Computed values

Compound, Space group, Case, Theory, Remark, Result, measured
cobalt(II) fluoride (CoF2), P4_2/mnm, "+1.6% biaxial strain in the (001) plane, other dimensions held", GGA-PBEsol, without LO-TO splitting, top optical phonon 435 cm⁻¹, -
InGa3O6, Cm, -1% uniaxial strain along [100], vdW-DF2, doubtful, hole mass (harmonic mean over directions) 3.735 m_e, -
tetragonal Nb4N3, -, +1.2% shear strain between [110] and [001], r²SCAN, -, density of states within about 0.2 eV of the Fermi level 0.373 states/eV per atom, -
zinc blende gallium antimonide, -, -, GGA-PBEsol, -, bulk modulus 51 GPa, bulk modulus 56.3 GPa (zincblende)
Ni2Au2In3Sn3, P3m1, "+1.6% biaxial strain in the (10-10) plane, other dimensions held", GGA-PBE, -, density of states within about 0.2 eV of the Fermi level 0.351 states/eV per atom, -
SnGe, Imm2, +3.6% uniaxial strain along [010], LAK, -, theoretical band gap 0.00 eV, -
GaAlNSb, R3m, -, LDA, -, volume 17.7 Å³ per atom, -
ScTaIn2As2, F222, +0.75% biaxial strain in the (001) plane, GGA-PBE, -, density of states within about 0.2 eV of the Fermi level 0.477 states/eV per atom, -
Sc2YN3, C2/m, -, GGA-PBE, -, density of states within about 0.4 eV of the Fermi level 0.037 states/eV per atom, -
MgZn7S8, Pm, -, GGA-PBEsol, -, mean distance from the S site to its 4 nearest neighbours 2.338 Å, -
Sn3SSe5, R3, -0.75% biaxial strain in the (0001) plane, PBE+D3, -, theoretical band gap 0.53 eV, "unstrained Sn3SSe5 (alloy, P-3m1): optical gap 1.41 eV (300 K, piezoreflectance)"
InGaSb2, Cm, Cm order, r²SCAN, -, energy of formation -0.21 eV per atom, -
K2YV5O15, Cmmm, -, r²SCAN, -, net moment 0.00 μB per atom, -
MgVF5, C2/c, -, PBE+U, -, volume 12.9 Å³ per atom, -
ZnPtSe2, P-3m1, -, GGA-PBE, -, volume 19.7 Å³ per atom, -
W2TeO9, Cmmm, -, GGA-PBEsol, doubtful, mean electron mass 0.24 electron masses, -
zinc silicon nitride (ZnSiN2), R3m, -, PET-OMAD-S (machine-learned potential), without LO-TO splitting, top optical phonon 1004 cm⁻¹, -
rhombohedral aluminum carbide, -, +1.5% biaxial strain in the (0001) plane, GGA-PBEsol, doubtful, mean electron mass 0.34 electron masses, -
GeY2Te4, I-4m2, -, r²SCAN, -, hole mass (harmonic mean over directions) 0.441 m_e, -
Ga3Al2As4Sb, R3m, +0.8% biaxial strain in the (0001) plane, GGA-PBEsol, -, strain normal to the (0001) plane -0.391 %, -
BaSb2Te4, -, "sheet, on the lattice of PbSb2Te4", GGA-PBEsol, -, mean electron mass 0.12 electron masses, -
PbCdS2O6, Pm, +2% uniaxial strain along [001], GGA-PBEsol, -, lattice constant a 4.354 Å; lattice constant b 5.220 Å; lattice constant c 6.334 Å; density 5.872 g/cm³; mean distance to the nearest neighbour 1.734 Å; shortest distance from Cd to its first shell of neighbours 2.388 Å, -
HfV3O8, Pmmm, "+4.5% biaxial strain in the (001) plane, other dimensions held", MACE-MPA-0 (machine-learned potential), -, "energy relative to the unstrained cell 67.93 meV/atom; mean in-plane stress, positive in tension 19.84 GPa", -
Sc3B5N8, Imm2, -, PBE+D3(BJ), -, density 3.285 g/cm³; mean distance to the nearest neighbour 1.607 Å; lattice constant a 2.803 Å; lattice constant b 22.67 Å; lattice constant c 4.788 Å; mean distance from the Sc site to its 3 nearest neighbours 1.972 Å, -